Crystal, Symmetry, System, Functional, Remark, Result, measured
YVO4, I41/amd, "Re substituting for Y, 1 in 8", PBEsol, -, calculated widest gap near the Fermi level 1.710 eV; calculated gap between filled and empty levels 0.083 eV, "undoped YVO4 (zircon, I41/amd): band gap = 3.8 eV (single crystal, optical absorption and reflectance)"
NaAg2SbBr6, R3, "neutral Br vacancy (site 1 of 2), 30-atom cell", r²SCAN, -, calculated widest gap near the Fermi level 1.106 eV; calculated gap between filled and empty levels 1.106 eV, -
monoclinic ordered In0.6Ga0.4P0.4As0.6, "Cm, #8", "neutral indium on the gallium site (next to 3 As and 1 P), 30 atoms/cell", HSE06, -, calculated widest gap near the Fermi level 0.998 eV; calculated gap between filled and empty levels 0.998 eV, -
trigonal BaMnP2S8, "P-3, #147", "arsenic substitutional on phosphorus, 1 of 6 replaced", r2SCAN+rVV10, -, calculated widest gap near the Fermi level 0.467 eV; calculated gap between filled and empty levels 0.467 eV, -
tetragonal Cu2ZnSnS4 (CZTS), "P-42c, #112", "germanium substitutional on tin, 1 of 4 replaced", HSE06, -, calculated widest gap near the Fermi level 1.518 eV; calculated gap between filled and empty levels 1.518 eV, -
wurtz-stannite AgCd2GaS4, -, -, HISS, -, calculated widest gap near the Fermi level 2.720 eV; calculated gap between filled and empty levels 2.720 eV, "band gap = 2.28 eV (single crystal, 297 K, optical absorption edge)"
sinoite (disilicon dinitride oxide), -, "manganese substitutional on silicon, 1 of 16 replaced", HSE06, -, calculated widest gap near the Fermi level 2.312 eV; calculated gap between filled and empty levels 2.312 eV; net spin moment of the cell 3 μB; largest spin moment on one atom 2.590 μB, -
monoclinic ScAl2B3N6, "Cm, #8", -, DD-RSH-CAM, -, calculated widest gap near the Fermi level 4.954 eV; calculated gap between filled and empty levels 4.954 eV, -
In2Ge2O7, Fd-3m, "Sc substituting for In, 1 in 8", HSE06, -, calculated widest gap near the Fermi level 3.332 eV; calculated gap between filled and empty levels 3.332 eV, undoped In2Ge2O7 (C2/m): band gap = 4.43 eV
trigonal ordered In0.625Ga0.375Te0.5Se0.5, "P3m1, #156", -, B3PW91, -, calculated widest gap near the Fermi level 0.893 eV; calculated gap between filled and empty levels 0.893 eV, -
P, Amm2, -, HSE12, -, calculated widest gap near the Fermi level 1.753 eV; calculated gap between filled and empty levels 1.753 eV, "P (black phosphorus, Cmce): band gap = 0.3 eV (direct)"
NiGaAlO4, Imma, -, r2SCAN+rVV10, not the ground state, calculated widest gap near the Fermi level 2.190 eV; calculated gap between filled and empty levels 2.190 eV, -
TiS3, P21/m, -, GW (G0W0 from r2SCAN), -, calculated widest gap near the Fermi level 1.118 eV; calculated gap between filled and empty levels 1.118 eV, band gap = 1.07 eV (optical absorption)
orthorhombic Ag3PSe4, "Pmn21, #31", -, DD-PBE0, -, calculated widest gap near the Fermi level 1.221 eV; calculated gap between filled and empty levels 1.221 eV, -
orthorhombic FrRbSb3, "Fmmm, #69", "neutral rubidium on the francium site, 30 atoms/cell", HSE06, -, calculated widest gap near the Fermi level 0.551 eV; calculated gap between filled and empty levels 0.551 eV, -
orthorhombic ordered Mg0.5Cd0.5Te, "Pmm2, #25", -, mBJ, -, calculated widest gap near the Fermi level 2.375 eV; calculated gap between filled and empty levels 2.375 eV, -
monoclinic SrZnB2O5, "C2, #5", "neutral oxygen vacancy (site 3 of 3), 27 atoms/cell", DD-r2SCANH, -, calculated widest gap near the Fermi level 6.181 eV; calculated gap between filled and empty levels 6.181 eV, -
Rb6HgS4, P63mc, -, r2SCAN-L, -, calculated widest gap near the Fermi level 1.759 eV; calculated gap between filled and empty levels 1.759 eV, -
H2P2ZrO6, -, "nitrogen substitutional on oxygen in a sheet, 1 of 18 replaced", HSE06, doubtful, calculated widest gap near the Fermi level 2.733 eV, -
rhombohedral MgCoO3, "R-3, #148", -, HSE06, -, calculated widest gap near the Fermi level 1.845 eV; calculated gap between filled and empty levels 0.105 eV; largest spin moment on one atom 0.637 μB, -
tetragonal PH4I, "P4/nmm, #129", "antimony substitutional on phosphorus, 1 of 8 replaced", DSH, -, calculated widest gap near the Fermi level 5.630 eV; calculated gap between filled and empty levels 5.630 eV, -
beta-lithium iron phosphate, -, "gallium substitutional on iron, 1 of 4 replaced", r²SCAN, -, calculated widest gap near the Fermi level 1.169 eV; calculated gap between filled and empty levels 0.046 eV, -
monoclinic Ag2HgBr2I2, "C2, #5", "zinc substitutional on silver (site 1 of 2), 1 of 10 replaced", HSE06, -, calculated widest gap near the Fermi level 2.035 eV; calculated gap between filled and empty levels 0.000 eV, -
triclinic CrZnSF5, "P1, #1", "neutral chromium on the zinc site (3-fold site), 32 atoms/cell", LDA, -, calculated widest gap near the Fermi level 0.383 eV; calculated gap between filled and empty levels 0.383 eV, -